Computed values

* tetragonal Sn4S2SeTe (space group I-4m2): r2SCAN V/N 27.3 A^3/atom
* Ti3Pt3Ge2Si (space group I-4m2), +3% biaxial strain in the (001) plane: PBE V/N 18.1 A^3/atom
* orthorhombic TiSi2O6 (space group C222), under an applied pressure of 3 GPa: rigid-ion Morse (force field) V/N 15.1 A^3/atom
* orthorhombic TaNi3Cu3Ga (space group Pmmm), -1.6% axial strain in the [100] direction: PET-OMat-S (machine-learned potential) V/N 12.5 A^3/atom
* orthorhombic Cs3Cl2Br (space group Immm): PBE V/N 46.4 A^3/atom
* rhombohedral ScAlN2 (space group R-3m), 38% unlike-species pairs, R-3m ordering: PET-OMat-S (machine-learned potential) V/N 10.0 A^3/atom
* orthorhombic Fe4Co (space group Fmmm), +1.5% axial strain in the [100] direction: PET-OMat-S (machine-learned potential) V/N 11.5 A^3/atom
* γ-CuCl, +4.5% axial strain in the [110] direction: PET-OMAD-S+D3(BJ) (machine-learned potential) V/N 17.9 A^3/atom [experimental value: unstrained CuCl (F-43m): volume = 19.90 Å³/atom (diffraction)]
* tetragonal TaNiSi2 (space group I4/mmm): PBE V/N 13.6 A^3/atom
* orthorhombic Ga4Al2P5As (space group Pmm2), -0.5% axial strain in the [010] direction: GFN1-xTB (tight binding) V/N 22.2 A^3/atom
* tetragonal ScGaAl2N4 (space group P4/mmm): AM05 V/N 9.4 A^3/atom
* kesterite Cu2ZnSnS4: PET-OMat-S (machine-learned potential) V/N 20.3 A^3/atom [experimental value: volume = 20.02 Å³/atom (293 K, diffraction)]
* monoclinic Sn3Si5 (space group Cm): PET-MAD-S 1.6 (machine-learned potential) V/N 25.2 A^3/atom
* orthorhombic Pb3HfTi2O9 (space group Cmmm): BLYP V/N 13.7 A^3/atom
* normal spinel Zn2SnO4 (space group Fd-3m): PBE V/N 11.9 A^3/atom
* AlB6N7 (space group Fmm2), at 1 GPa: PET-MAD-S 1.6+D3(BJ) (machine-learned potential) V/N 9.1 A^3/atom